Calculated properties

At the r²SCAN level, LaRh$_{3}$GaGe (P$\bar{6}$m2) shows a volume of 17 A^3/atom.
At the r²SCAN level, Cs$_{4}$K$_{2}$Ni$_{2}$O$_{7}$ (C2/m) shows a mass per unit volume of 4.25 g/cc and an energy of cohesion of 3.47 eV per atom.
According to HSE, Cs2ZnMn2Te4 (P42/nnm) has a calculated bandgap energy of 2.7 eV.
At the HSE level, Ba2LaBiO6 (R-3) shows a calculated bandgap energy of 3.7 eV. Measurements on Ba2LaBiO6 (phase not stated) find an optical gap of 1.77 eV (powder, square-root (indirect-type) extrapolation, diffuse reflectance).
At the r²SCAN level, Cd$_{2}$Fe$_{3}$O$_{8}$ (C2) shows a formation energy of -1.4 eV per atom.
At the r²SCAN level, Sr$_{2}$PdWO$_{6}$ (Fm$\bar{3}$m) shows a volume of 13 A^3/atom.
At the r²SCAN level, (H$_{3}$O)Li$_{2}$(HSO$_{4}$)(SO$_{4}$)·H$_{2}$O (P1) shows a formation energy of -1.4 eV per atom.
At the r²SCAN+U level, nickel(III) fluoride (NiF$_{3}$) (C2/c) shows a volume of 11 A^3/atom.
According to r²SCAN, Na2ZrWN4 (I-4) has a volume of 16 A^3/atom.
According to HSE, MoTeSe (P$\bar{3}$m1) has a calculated E$_{g}$^dir of 1.62 eV.
At the r²SCAN+rVV10 level, Tl$_{2}$Cu$_{2}$MgO$_{4}$ (I4/mmm) shows a formation energy of -1.1 eV per atom.
According to r²SCANh, Li$_{2}$ZnBe$_{2}$Se$_{4}$ (P$\bar{4}$m2) has a calculated E$_{g}$^dir of 3.36 eV and a mass per unit volume of 4.17 g/cc.
According to r²SCAN, LiTiCo2 (Fm-3m) (remark: the magnetic order is undecided) has a max. atomic moment of 0.74 μ_B, a magnetization of 0.00 T, an absolute spin polarisation at the Fermi level of 0.0 % and a magnetic energy difference ΔE = E$_{other}$ − E$_{FM}$ (lowest-energy other order) of -1 meV per magnetic atom.
At the r²SCAN+rVV10 level, Cu3TeS3Cl (R3m) shows a volume of 20 A^3/atom. In the lab, Cu3TeS3Cl (R3m) shows a volume of 20.25 Å³/atom (diffraction).
At the r²SCAN level, NbWOsB (Cmc2$_{1}$) shows a bulk modulus B of 310 GPa.
At the r²SCAN+rVV10 level, Na$_{6}$SbSI (F$\bar{4}$3m) shows a mass per unit volume of 2.66 g/cc, an energy of cohesion of 2.35 eV per atom and a DOS at E$_{F}$ of 0.01 per eV per atom.
At the HSE level, Na$_{2}$La$_{3}$O(BO$_{3}$)$_{3}$ (Cm) shows a calculated bandgap energy of 5.1 eV.
At the r²SCAN+U level, BeTiF$_{4}$ (I4$_{1}$/a) shows a volume of 10 A^3/atom.
At the r²SCAN+U level, HgCr$_{2}$F$_{6}$ (Fd$\bar{3}$m) shows a max. atomic moment of 2.41 μ_B, a magnetization of 0.00 T and a magnetic energy difference ΔE = E$_{other}$ − E$_{FM}$ (lowest-energy other order) of -9 meV per magnetic atom.
At the r²SCAN+U level, FeCr2O7 (P1) shows a magnetic moment per atom of 0.4 μ_B/atom.
At the r²SCAN level, Lu$_{12}$Ni$_{2}$Pb$_{3}$ (I4/mmm) shows a magnetic moment per atom of 0.0 μ_B/atom.
At the HSE level, orthorhombic mercury oxide shows a calculated E$_{g}$^dir of 2.93 eV.
At the r²SCAN+rVV10 with independent particles and HSE06's gap, at long wavelengths level, ordered ZrBr$_{1.5}$Cl$_{0.5}$ (Pm) (gap: HSE06, wavelength: 589, thickness: 500) shows a zero-frequency IPA refractive index n(0) of 3.09 and an independent-particle birefringence Δn in the long-wavelength limit of 1.473.
At the r²SCAN+rVV10 level, UO$_{2}$(OH)$_{2}$·H$_{2}$O (Pnc2) (without spin polarization) shows a formation energy of -1.9 eV per atom. Experiment gives UO2(OH)2(H2O) (schoepite) a formation enthalpy of -1826.1 kJ/mol, or -1.8926 eV/atom (298.15 K).